* TaMoPt4Si6 in Pm: DFT (PBE) electronic DOS in a window of about ±0.4 eV centered on the Fermi energy 0.230 states/eV per atom
* HgPbS2 in P3m1, trigonal: HSE06@PBE computed VBM–CBM gap 1.4 eV
* fluorite-type Al2Cu in Fm-3m: MACE-MPA-0 (machine-learned potential) total-energy difference E − E_I4/mcm -27.29 meV per atom
* monoclinic WO3 in P2_1/c, monoclinic: PET-MAD-S 1.6 (machine-learned potential) average volume per atom 14 Å^3/atom; vs measured: volume = 13.24 Å³/atom (diffraction)
* NaLiCl2 in P4/mmm: DFT-LDA incompressibility 35 GPa
* BiCoCd2O6 in Cmc2_1, orthorhombic: PBE+U average volume per atom 14 Å^3/atom
* ZnFe3Na4F12 in Im-3m, cubic: PBE+U unit-cell parameter a 8.211 Å
* Hf3ZrSe8, sheet, +1.5% biaxial strain in its plane: r2SCAN meta-GGA energy difference ΔE with respect to the unstrained lattice 4.801 meV per atom, mean normal membrane stress (tension positive) 1.263 N/m
* Sn3Si3C2Ge4 in Pmm2, orthorhombic, +1% (100) biaxial strain: DFT (PBEsol) computed VBM–CBM gap 0.0 eV
* NbTa3TiC5 in R3m, rhombohedral, -2% strain applied along the [0001] axis: DFT (PBEsol) average volume per atom 11 Å^3/atom
* α-TiNBr, +1.5% (001) biaxial strain: r2SCAN+rVV10 minimum optical phonon frequency ω_min at the Γ point (imaginary modes negative) 73.77 cm⁻¹
* In2BSb3 in P-3m1: DFT (PBEsol) minimum optical phonon frequency ω_min at the Γ point (imaginary modes negative) 14.08 cm⁻¹